Simulation summary

At the r2SCAN meta-GGA level, Sr₃Ag₂Zn₂P₄ (space group P3̄m1) shows a C33 of 101.7 GPa, a C44 of 36.61 GPa, a Poisson's ratio (Voigt–Reuss–Hill average) of 0.239, a polycrystalline P-wave velocity of 4.888 km s⁻¹, a shear sound speed (polycrystalline) of 2.861 km s⁻¹ and a θD from the mean sound velocity of 335.7 K.
According to DFT-LDA, zinc monosulfide (space group P3m1) (+2.4% (0001) biaxial strain) has a computed lowest direct band-gap energy E_dir of 1.727 eV. When unstrained ZnS (sphalerite, F-43m) is measured, the band gap is 3.54 eV (298 K).
At the r2SCAN meta-GGA level, In₅GaAlAsSb₆ (space group Cm) shows a maximum zone-centre phonon frequency ω_max of the modelled cell of 307.3 cm-1 and a mixing enthalpy with respect to Imm2 Ga₆AlAsSb₆ and Imm2 In₆AlAsSb₆ of 2.929 meV per atom.
According to DFT (PBEsol), ScZrIr₂ (space group Fm3̄m) has a ΔHf of -0.9 eV/atom.
At the MACE-MPA-0 (machine-learned potential) level, ZrCdCu (space group P6̄m2) shows a Voigt–Reuss–Hill shear modulus of 39.99 GPa, a VRH Young's modulus of 105.3 GPa, a C11 of 176.1 GPa, a C12 of 84.68 GPa, a C13 of 58.41 GPa and a C33 of 128.2 GPa.
According to AM05, RbLi₂As (space group Fm3̄m) has a ΔHf of -0.3 eV/atom.
According to r2SCAN meta-GGA, Zr₆AuAg (space group Pm3̄) has a cell volume per atom of 21 Å³/atom.
At the HSE06 hybrid DFT level, Hf₂TaMo₃ (space group Cmm2) shows a computed E_gap of 0.0 eV.
At the DFT (PBEsol) level, CsZn4P2As (space group P4/mmm) (remark: without LO-TO splitting) shows a maximum zone-center phonon frequency (no LO-TO splitting) of 308 cm-1.
At the HSE06+D3(BJ) level, Al₂HfN₂ (space group C2/m) shows an electronic DOS in a window of about ±0.4 eV centered on the Fermi energy of 0.248 states/eV per atom.
According to HSE06 hybrid DFT, ScCo3B2 (space group P6/mmm) has a cell volume per atom of 10 Å³/atom. In experiments on it, the volume is 10.23 Å³/atom (diffraction).
At the r2SCAN meta-GGA level, In₆P₅N (space group C222) shows a ΔHf of -0.3 eV/atom.
According to r2SCAN meta-GGA, Ca4Sn2Se7S (space group Pm) has a ΔHf of -1.5 eV/atom.
At the HSE06 hybrid DFT level, Tl₂HgTe₂ (space group P2₁/m) (remark: doubtful: it includes the strain energy of another functional's geometry) shows a ΔHf of -0.1 eV/atom.
At the HISS level, Zn₂Al (space group C2/m) shows a computed E_gap of 0.0 eV.
According to DFT (PBEsol), vacancy-ordered double perovskite rubidium hexabromotitanate(IV) has an average high-frequency dielectric constant of 4.331, a polarization-averaged long-wavelength refractive index of 2.081 and a birefringence Δn (ne − no) of 0.000.
According to DFT-LDA, La₂PSe (space group P4/mmm) has a C13 of 23.09 GPa, a C33 of 214.9 GPa, a C44 of 29.22 GPa, a Poisson's ratio (Voigt–Reuss–Hill average) of 0.266, a polycrystalline P-wave velocity of 4.955 km s⁻¹ and a shear sound speed (polycrystalline) of 2.799 km s⁻¹.
At the vdW-DF3-opt1 level, wurtzite aluminium arsenide (space group P6₃mc) shows a relative energy vs. the sphalerite-type polymorph of 7.17 meV per atom.
At the DFT (PBEsol) level, K₂Li₂ZrTe₄ (space group C222) shows a conduction-band effective mass of 0.96 mₑ.
At the r2SCAN meta-GGA level, BaScTe₂F (space group P4/mmm) (remark: doubtful) shows an isotropic average of the lattice thermal conductivity tensor at 300 K of 4.686 W/(m K), a κ_lat ⊥ c at 300 K of 3.459 W/(m K) and a directionally averaged lattice thermal conductivity at 300 K without isotope scattering of 4.741 W/(m K).
At the r2SCAN meta-GGA level, Ge2BiGaSe5 (space group Cm) (remark: without LO-TO splitting) shows a maximum zone-center phonon frequency (no LO-TO splitting) of 265 cm-1.
According to DFT (PBEsol), Li2GaAlSe4 (space group I-42m) has a cell volume per atom of 23 Å³/atom.
At the DFT (PBEsol) level, SnGeO₄ (space group I4̄m2) (-2.4% (001) biaxial strain) shows a cell volume per atom of 12 Å³/atom.
At the HSE06 hybrid DFT level, MgVO₂ (space group C2/m) (-1% uniaxial strain parallel to [100]) shows a distance from magnesium to the furthest atom in its first coordination sphere of 2.103 Å and a mean lateral strain ε_lat of 0.214 %.
At the DFT (PBEsol) level, Y6Zn3Al2Ga (space group Immm) shows an incompressibility of 69 GPa.
At the r2SCAN meta-GGA level, Ca4P2O (space group I4/mmm) shows a unit-cell edge length a of 4.498 Å, a c of 15.05 Å, a density of 2.598 g/cm^3 and an average nearest-neighbour interatomic distance of 2.529 Å. When it is measured, a = 4.497 Å.
According to DFT (PBEsol), TiAgF₆ (space group P1̄) has a computed E_gap of 0.2 eV.
At the HSE06 hybrid DFT level, TiSn (space group P6₃/mmc) (same cell size and shape as TiGe) shows a computed E_gap of 0.0 eV.
At the DFT (PBEsol) level, Sn2CAs4 (space group Aea2) shows a θD from the mean sound velocity of 139.3 K.
At the rev-vdW-DF2 level, La₂W₄Pb₃SiC₂ (space group I4mm) shows a cell volume per atom of 20 Å³/atom.
At the PET-MAD-S 1.6 (machine-learned potential) level, lithium hexafluorotitanate (space group P3̄1m) shows a Voigt–Reuss–Hill shear modulus of 43.22 GPa, a VRH Young's modulus of 105.8 GPa, a C11 of 108.8 GPa, a C12 of 31.18 GPa, a C13 of 41.41 GPa and a C33 of 134.9 GPa.
At the HSE06 hybrid DFT level, TaMo₄CN₄ (space group P3m1) (remark: doubtful: it includes the strain energy of another functional's geometry) shows a ΔHf of -0.5 eV/atom.